formula  space group  theory  remark  result  measured
Rb2CdZn4As4  Cmcm  r2SCAN  -  G-modulus 28 GPa; Young's modulus 71 GPa  -
Nd2Hf2O7  Fd-3m  G₀W₀@r²SCAN  4f levels left out  smallest direct quasiparticle gap from G0W0 on top of r2SCAN 6.07 eV; lowest direct bandgap relative to the fundamental bandgap (one-shot GW from r2SCAN) 0.03 eV  band gap = 5.0 eV (single crystal, ultraviolet absorption)